| Crystal | System | expt. | Theory | Cell volume per atom [Å^3/atom] |
|---|---|---|---|---|
| TiN | -2% uniaxial strain along [001] | unstrained TiN (Fm-3m): volume 9.49 Å³/atom (diffraction) | DFT (LDA) | 9.0 |
| InP | +2% biaxial strain in the (001) plane | unstrained InP (F-43m): volume 25.41 Å³/atom (diffraction) | Vashishta (force field) | 25.7 |